{"compound": "SiO2 (silicon dioxide)", "space_group": "I-42d", "system": "(100) face", "experiment": "SiO2 (amorphous): ionisation energy 9.4 eV", "method": "r2SCAN", "ionisation energy [eV]": 8.7}
{"compound": "CaP2Zn2", "space_group": "P-3m1", "system": "(10-11) face", "experiment": "CaP2Zn2 (P-3m1): ionisation energy 5 eV (powder, photoelectron yield spectroscopy)", "method": "r2SCAN", "ionisation energy [eV]": 4.0}
{"compound": "zircon-type hafnium orthosilicate", "system": "(100) face", "method": "r2SCAN", "ionisation energy [eV]": 7.8}
{"compound": "BaCu2Ge", "space_group": "Pmmn", "system": "(101) face", "method": "r2SCAN", "ionisation energy [eV]": 3.2}
{"compound": "BaUSi2O8", "space_group": "Cmcm", "system": "(010) surface", "method": "r2SCAN", "ionisation energy [eV]": 6.2}
{"compound": "Ba2O3Pd", "space_group": "Immm", "system": "(001) face", "method": "r2SCAN", "ionisation energy [eV]": 2.4}
{"compound": "SbSiTe3", "space_group": "R-3", "system": "(0001) face", "method": "r2SCAN", "ionisation energy [eV]": 5.0}
{"compound": "O6Sc3Y", "space_group": "Ia-3", "system": "(111) face", "method": "r2SCAN", "ionisation energy [eV]": 6.1}
{"compound": "K2NiF4-type barium orthostannate", "system": "(001) face", "method": "r2SCAN", "ionisation energy [eV]": 3.8}
{"compound": "BaSnS3", "space_group": "Pnma", "system": "(011) surface", "method": "r²SCAN+rVV10", "ionisation energy [eV]": 5.6}